Simulation summary

## trigonal Ca3Ga3NbSi2O14 (calcium niobium gallium silicate) (No. 150)
r²SCAN results
G: 40 GPa
E: 106 GPa

## monoclinic Ag2TiSe3 (No. 12)
r²SCAN results
volume: 22 Å³/atom

## cubic rhenium(VI) oxide, spin polarisation off
r²SCAN results
ΔHf: -1.8 eV/atom
measured: ReO3 (Pm-3m): formation enthalpy -605 kJ/mol (298 K)

## orthorhombic Mg3WN4 (No. 31)
HSE06 results
computed direct band gap: 5.02 eV
theoretical density: 5.07 g/cm3
energy above the convex hull of competing phases: -106 meV per atom

## tetragonal LiGaSnSe4 (No. 82), (101)-oriented surface
r²SCAN+rVV10 results
remark: may be polar
surface energy per unit area: 0.6 J/m²

## Sc4Ir7Ga6 (Im-3m)
r²SCAN+rVV10 results
total magnetic moment per atom: 0.0 μB per atom

## Nb2Al (P42/mnm), (001) surface
r²SCAN results
surface energy per unit area: 2.4 J/m²

## Ti3MoGa2 (P-3m1), (10-10) surface
r²SCAN results
E_vac − EF: 4.0 eV

## monoclinic Ni2Bi3 (No. 12)
r²SCAN results
G: 20 GPa
E: 55 GPa

## orthorhombic CaTcO3 (No. 62)
r²SCAN results
γ (most stable face and termination): 1.17 J/m²

## monoclinic CaAl2O4 (calcium monoaluminate) (No. 4), compare: structure
RPBE results
V_RPBE: 13.68 Å³/atom
energy of formation E_f at the RPBE level: -2.876 eV/atom
measured: CaAl2O4 (P21/c): volume 12.73 Å³/atom (diffraction), formation enthalpy -2326.3 kJ/mol (298.15 K)

## hexagonal SrNi3Ge2 (No. 194), (0001)-oriented surface
RPA, on RPBE's structures results
ΔE_ads of CO at the RPA level: -0.75 eV

## LaRh3PtB (P6/mmm)
r²SCAN results
theoretical density: 11.39 g/cm3
energy above the convex hull of competing phases: -7 meV per atom
cohesive energy Ec: 6.05 eV/atom
DOS at the Fermi level: 0.80 per eV per atom

## rhombohedral Y4As3 (No. 166), (0001)-oriented surface
r²SCAN+rVV10 results
E_vac − EF: 4.0 eV

## GaAl3O6 (P-1), interstitial Al
r²SCAN, against HSE06's band edges results
ionization energy of the deepest defect level, measured from the nearer band edge: 1.98 eV

## rhombohedral VNi15Al4 (No. 166)
r²SCAN results
total magnetic moment per atom: 0.1 μB per atom